DFT results

Within r²SCAN+rVV10, MnP2O7 in P2_1, #4 is found to have a mean atomic volume of 11.7 Å³/atom.
LuSF in P6_3/mmc, #194 was studied in G₀W₀@r²SCAN (with r²SCAN's spin-orbit coupling added), where its calculated smallest direct gap from G0W0 with spin-orbit coupling equals 5.28 eV and its calculated E_g,dir − E_g (G0W0+SOC) equals 1.00 eV.
Within PBE, ZrTaSi in Pnma is found to have an enthalpy of formation of -0.74 eV per atom.
Within r2SCAN, Mo2IBr6 in Cm, #8 is found to have a mean atomic volume of 35.6 Å³/atom.
CaLaV2O6 in R32, #155 was studied in r2SCAN, where its ρ_calc equals 5.52 g/cm3, its energy above the lowest-energy combination of other phases equals 6 meV atom⁻¹, its crystal binding energy relative to isolated atoms equals 6.41 eV per atom and its electronic density of states at the Fermi level N(E_F) equals 0.19 per eV per atom.
BaU2O7 in I41/amd was studied in PET-OMat, quasi-harmonic to first order (on a structure that the potential relaxed and DFT didn't), where its orientationally averaged coefficient of linear thermal expansion α at 300 K from a machine-learned interatomic potential equals 14.3 ppm/K, its average Grüneisen parameter at 300 K from a machine-learning potential equals 1.31, its axial thermal expansivity along a at T = 300 K using a machine-learned force field equals 4.8 ppm/K, its coefficient of thermal expansion in the b direction at 300 K calculated with a machine learning interatomic potential equals 4.8 ppm/K and its thermal expansion coefficient along the c axis at 300 K from a machine-learned potential equals 33.2 ppm/K.
Cr3O5 in C2/m, #12 was studied in r²SCAN+U, where its calculated E_g equals 0.00 eV.
ScFeGe in P-62m was studied in PBE, where its G equals 61 GPa and its E-modulus equals 151 GPa.
Within r2SCAN, Li5AlO4 in P2221 is found to have an enthalpy of formation of -2.33 eV per atom.
Within PBE, CaSc5Al2 in Amm2 is found to have a magnetic moment per atom of 0.10 μB per atom.
Si4BC4S in P3m1, #156 (start: r²SCAN) was studied in GW (G₀W₀@r²SCAN), where its calculated E_g equals 3.16 eV.
Cs2AuInBr6 in I4/mmm was studied in r²SCAN+rVV10, where its mean atomic volume equals 34.0 Å³/atom.
NaMgZr2F11 in Cm, #8 was studied in r2SCAN, where its magnetic moment per atom equals 0.00 μB per atom.
Within anisotropic Eliashberg theory in PBEsol, Ca2ZrCu4 in R-3m, #166 is found to have an anisotropic Eliashberg T_c of 0.8 K.
Sr2ScO3Cl in P4/nmm, #129 was studied in r2SCAN, where its magnetic moment per atom equals 0.00 μB per atom.
Within HSE06, Cu5Be2I9 in P1, #1 is found to have a calculated minimum direct energy gap of 3.57 eV.
Within HSE06, NiAs-type magnesium telluride in P6_3/mmc, #194 is found to have an enthalpy of formation of -0.72 eV per atom. In experiments on MgTe (wurtzite, P63mc), the formation enthalpy is -209.3 kJ/mol, or -1.085 eV/atom (298 K).
Within DD-RSH-CAM with spin-orbit coupling, chalcopyrite copper aluminum diselenide is found to have a calculated E_g of 2.98 eV. As measured, it has a band gap of 2.7 eV (chalcopyrite, direct).
boron phosphate (BPO4) in Cc, #9 was studied in PBE0, where its mean atomic volume equals 10.9 Å³/atom. As measured, BPO4 (P3121) has a volume of 9.48 Å³/atom (diffraction).
TiBeGe in I4/mmm was studied in r2SCAN, where its G equals 77 GPa and its E-modulus equals 193 GPa.
Within r2SCAN, AlVN2 in R-3m, #166 is found to have a ρ_calc of 5.09 g/cm3, an energy above the lowest-energy combination of other phases of 190 meV atom⁻¹, a crystal binding energy relative to isolated atoms of 5.76 eV per atom and an electronic density of states at the Fermi level N(E_F) of 0.08 per eV per atom.
Within r2SCAN, Na2LiPO4 in Cmc2_1, #36 is found to have a calculated minimum direct energy gap of 4.89 eV.
BaAl2Se2S2 in F222, #22 was studied in HSE06, where its calculated minimum direct energy gap equals 4.42 eV and its ρ_calc equals 3.55 g/cm3.
Ce2GaB9 in Cmmm, #65 was studied in r2SCAN, where its enthalpy of formation equals -0.60 eV per atom.
zinc silicon arsenide (ZnSiAs2) in P-4m2, #115 was studied in r2SCAN, where its magnetic moment per atom equals 0.00 μB per atom.
NaFeZr2F11 in C2/m, #12 was studied in r²SCAN+U, where its calculated minimum direct energy gap equals 3.10 eV.
BeB2C2 in P-4n2 was studied in r2SCAN, where its ρ_calc equals 2.90 g/cm3, its energy above the lowest-energy combination of other phases equals 248 meV atom⁻¹ and its crystal binding energy relative to isolated atoms equals 6.18 eV per atom.
Ta5Ge3N in P6_3/mcm, #193 was studied in r2SCAN, where its mean atomic volume equals 14.9 Å³/atom.
Pt2TeCl4 in Pm, #6 was studied in rev-vdW-DF2, where its mean atomic volume equals 25.2 Å³/atom.
CsLiCd3Te4 in Cm, #8 was studied in r2SCAN, where its ρ_calc equals 5.25 g/cm3, its energy above the lowest-energy combination of other phases equals 38 meV atom⁻¹ and its crystal binding energy relative to isolated atoms equals 2.43 eV per atom.
Ca2BiO4 in Pbam, #55 was studied in r2SCAN, where its electronic density of states at the Fermi level N(E_F) equals 0.306 per eV per atom.
Within r²SCAN+U, Li2NiGaO4 in P-1, #2 is found to have a ρ_calc of 4.98 g/cm3 and an energy above the lowest-energy combination of other phases of 21 meV atom⁻¹.